DFT results

r²SCAN run on Al1 Cr5 V6 (space group Immm) finished: site magnetic moment (max.) = 1.58 μ_B, Js = 0.08 T, modulus of the electron spin polarization P(EF) = 51 %
r2SCAN+rVV10 run on Hg2SnSiAs4 (space group I-4) finished: density ρ = 6.79 g/cm^3, ΔE vs. competing phases = 28 meV per atom, cohesive energy (E_coh) = 2.78 eV atom⁻¹, electronic density of states at the Fermi level N(EF) = 0.00 per eV per atom
HSE06 with spin-orbit coupling run on chalcopyrite ZnSiAs2 finished: calculated band gap = 1.68 eV; vs experimental value: band gap = 1.7 eV
r²SCAN run on Cr4 In1 S8 (space group F-43m) finished: site magnetic moment (max.) = 2.68 μ_B, Js = 0.50 T, modulus of the electron spin polarization P(EF) = 100 %, lowest energy among non-FM spin configurations, referenced to FM = 18 meV per magnetic atom
GGA-PBEsol run on Ti2SbP (space group P63/mmc) finished: magnetic moment = 0.00 μB per atom
r²SCAN run on Ba2Mg6Pb3 (space group P-62m) finished: density ρ = 5.17 g/cm^3, ΔE vs. competing phases = 31 meV per atom, cohesive energy (E_coh) = 2.45 eV atom⁻¹, electronic density of states at the Fermi level N(EF) = 0.31 per eV per atom
r²SCAN run on Ir1 O12 Pr6 (space group R-3) (remark: 4f moments left out; the magnetic order is undecided) finished: site magnetic moment (max.) = 1.24 μ_B, Js = 0.12 T
HSE run on CuPt-ordered In0.5Ga0.5P finished: static relative permittivity = 11.7